| formula | symmetry | case | functional | remark | result | lab value |
|---|---|---|---|---|---|---|
| In2Al3PAs4 | Cm, No. 8 | - | r²SCAN | - | formation energy from the elements -0.5 eV atom⁻¹ | - |
| sodium bismuth oxide NaBiO2 | P63/mmc, No. 194 | same cell size and shape as InBiO2 | WC | - | theoretical smallest valence-to-conduction band gap at the same k-point 1.712 eV | - |
| CrMoN2 | Cm | +1.2% biaxial strain in the (100) plane | SevenNet-l3i5 (machine-learned potential) | - | strain energy 4.819 meV/atom; average in-plane stress (σxx + σyy)/2 (tensile > 0) 6.957 GPa | - |
| tin oxide SnO | - | 2D slab, uniaxial strain εxx = -1.5%, x ∥ shortest lattice vector | MS2 | - | electron affinity 2.6 eV | - |
| GaAlAsSb | P3m1, No. 156 | - | rVV10 | without LO-TO splitting | top zone-centre optical mode 336 1/cm | - |
| fluorite TiO2 | Fm-3m | - | GGA-PBEsol | - | theoretical smallest valence-to-conduction band gap at the same k-point 1.739 eV | TiO2 (anatase, I41/amd): smallest direct gap = 3.98 eV (experiment quoted from earlier work) |
| GeSc2Te4 | - | 2D slab | WC | - | electron affinity 4.5 eV | - |
| LaScSi2O7 | C2 | - | revPBE | doubtful: it includes the strain energy of another functional's geometry | formation energy from the elements -3.0 eV atom⁻¹ | - |
| Ti2CN | R-3m, No. 166 | (0001) biaxial strain, ε = -3% | CHGNet 0.3.0 (machine-learned potential) | - | volume 10 Å3/atom | - |
| CuAu-I ordered InGaAs2 | P-4m2 | +3% uniaxial strain along [110], other dimensions held | GGA-PBEsol | - | wavenumber of the lowest-lying optical phonon at the Brillouin zone centre (negative if imaginary) 60.10 1/cm | - |
| AuCu3In4 | P3m1 | - | vdW-DF-C09 | - | average DOS within approximately ±0.2 eV of the Fermi level 0.346 states/eV per atom | - |
| SnGe3Si8 | P3m1 | +1.2% biaxial strain in the (0001) plane | GFN1-xTB (tight binding) | - | strain energy 3.273 meV/atom; average in-plane stress (σxx + σyy)/2 (tensile > 0) 1.815 GPa | - |
| copper magnesium cadmium antimonide Cu3Mg2CdSb4 | P-42m, No. 111 | - | GGA-PBEsol | - | volume 24 Å3/atom | - |
| zinc blende AlAs | - | (001) biaxial strain, ε = +1% | GGA-PBEsol | - | direction-averaged hole mass mh (harmonic mean) 0.209 m₀; strain energy 1.499 meV/atom; average in-plane stress (σxx + σyy)/2 (tensile > 0) 1.013 GPa | - |
| titanium molybdenum aluminum carbide Ti3Mo3Al2C4 | P-3m1, No. 164 | at a pressure of 4 GPa | TPSS | doubtful: the average over energy may be far from the value at the Fermi level itself, and can even change the other way | average DOS within approximately ±0.4 eV of the Fermi level 0.441 states/eV per atom | - |
| Pb2OTe | R-3m, No. 166 | - | SevenNet-0 (machine-learned potential) | - | formation energy from the elements -0.6 eV atom⁻¹ | - |